Calculated properties

DFT (PBEsol) run on Ba₂Ag₂ZrSe₄S (space group Cm) finished: heat of formation = -1.29 eV per atom
rVV10 run on C₁₃H₆S₁₂ (space group P1̄) finished: me* = 2.15 mₑ
DFT (PBEsol) run on Ca3Ti2O7 (space group Cmc21), at 10 GPa finished: computed bandgap energy = 2.61 eV [measured: Ca3Ti2O7 (Cmc21) at ambient pressure: band gap 3.94 eV (single crystal, 300 K, optical absorption)]
DFT (r2SCAN) run on ZnS (space group P6₃mc), uniaxial strain ∥ [112̄0]: +2.4% finished: mean atomic volume = 19.7 Å³/atom [measured: unstrained ZnS (8-layer polytype, P63mc): volume 19.71 Å³/atom (diffraction)]
rVV10 run on AgSnBi (space group I4mm) finished: mean atomic volume = 26.5 Å³/atom
TM run on Sc₃Ru₂Ga (space group P4/mmm), biaxial ε∥ = -1%, (001) plane finished: mean atomic volume = 16.8 Å³/atom
r²SCAN+D3(BJ) run on C₁₈H₁₂N₂O₂ (space group C2), at p = 6 GPa finished: mean atomic volume = 7.8 Å³/atom
hybrid DFT (HSE06) run on Cu2SrSnSe4 (space group I-42m) finished: computed bandgap energy = 1.15 eV
DFT (r2SCAN) run on La₃Cu₂Sn₄ (space group C2/m) finished: minimum first-shell distance around La = 3.243 Å, largest La–ligand distance in the first coordination shell = 3.627 Å
DFT (PBEsol) run on Ba₃RhC₃N₃ (space group P6₃/m), uniaxial strain ∥ [112̄0]: +1.6% finished: me* = 0.75 mₑ
DFT (LDA) run on RbPbCl₃ (space group R3̄) finished: computed bandgap energy = 3.39 eV
HSE06+D3 run on CIP (space group Pmmn) finished: computed direct band gap = 4.002 eV, harmonic mean of the directional hole effective masses = 1.714 mₑ
DFT (PBEsol) run on CoAg₃Cu₂ (space group C2/m), ferromagnetic alignment finished: mean atomic volume = 13.9 Å³/atom
PET-OMat-S (machine-learned potential) run on Ni2Al3 (space group I4/mmm) finished: heat of formation = -0.51 eV per atom [measured: Ni2Al3 (P-3m1): formation enthalpy -67.5 kcal/mol (298 K)]
DFT (r2SCAN) run on ZrNi₇ (space group P6̄m2) finished: heat of formation = -0.09 eV per atom
rev-vdW-DF2 run on In₄TeSe₂S (space group P3m1) finished: mean atomic volume = 30.7 Å³/atom
DFT (r2SCAN) run on Cu₂MnSiS₃Se (space group Cm), at p = 7.5 GPa finished: mean atomic volume = 17.6 Å³/atom
rev-vdW-DF2 run on Au₂CoSn (space group Fm3̄m) (remark: not the ground state) finished: heat of formation = 0.21 eV per atom
rev-vdW-DF2 run on CIF₃ (space group Cmc2₁), biaxial ε∥ = -0.75%, (010) plane finished: mean atomic volume = 20.1 Å³/atom
hybrid DFT (HSE06) run on Zr3InN2 (space group P63/mmc) finished: computed bandgap energy = 0.00 eV
DFT (PBEsol) run on ZrTi₅Ga₂O₂ (space group Amm2) (remark: without LO-TO splitting) finished: highest phonon wavenumber at q = 0 (without LO–TO splitting) = 519 cm⁻¹
DFT (r2SCAN) run on Sc6TeO12 (space group R-3) finished: median optical transition energy = 8.601 eV
SevenNet-l3i5 (machine-learned potential) run on Ru₂NiGeSi₂ (space group P4/mmm) finished: heat of formation = -0.39 eV per atom
DFT (r2SCAN) run on MoMnGe (space group P6̄2m) (remark: doubtful: it includes the strain energy of another functional's geometry) finished: heat of formation = -0.02 eV per atom
PET-MAD-S 1.6 (machine-learned potential) run on InTlF6 (space group P-3) (remark: doubtful: it relaxed to a cell whose proportions differ from the given one's by over 8%) finished: bulk modulus B0 = 28 GPa
optB88-vdW run on PtGe (space group P6₃/mmc), in the unit cell of ZrGe finished: mean density of states in a window of roughly ±0.2 eV centred on EF = 0.539 states/eV per atom
DFT (PBEsol) run on MgIn₂S₄ (space group I422), at p = 4 GPa finished: threshold energy for strong absorption (10 per micrometer) = 2.551 eV, 589 nm reflectivity = 29.52 %, 589 nm refractive index = 3.369, extinction coefficient at 589 nm = 0.178, 193 nm refractive index = 2.062, extinction coefficient at 193 nm = 2.201
DFT (LDA) run on Sr2CdH6 (space group P-3m1), on the lattice of Sr2MgH6 finished: harmonic mean of the directional hole effective masses = 0.344 mₑ
SevenNet-0 (machine-learned potential) run on Sn5Si8C (space group R3m) (remark: doubtful: it relaxed to a cell whose proportions differ from the given one's by over 8%) finished: Hill-averaged shear modulus GH = 16.75 GPa, Young's modulus E in the Hill approximation = 45.75 GPa, elastic stiffness constant C11 = 70.89 GPa, elastic stiffness constant C12 = 40.20 GPa, elastic stiffness constant C13 = 49.00 GPa, elastic stiffness constant C33 = 108.2 GPa
SOGGA run on Mg₃Pb₄S₇ (space group R3̄m) finished: mean density of states in a window of roughly ±0.4 eV centred on EF = 0.043 states/eV per atom
DFT (PBEsol) run on Hf₅Mn₄Fe (space group P4/mmm) finished: elastic stiffness constant C11 = 307.2 GPa, elastic stiffness constant C12 = 104.5 GPa, elastic stiffness constant C13 = 103.4 GPa, elastic stiffness constant C33 = 305.6 GPa, elastic stiffness constant C44 = 57.78 GPa, polycrystalline Poisson's ratio ν (Hill average) = 0.314
GW (G0W0 from HSE06) run on MgHg2Zn3S6 (space group Pmm2), at 2 GPa finished: computed direct band gap = 2.423 eV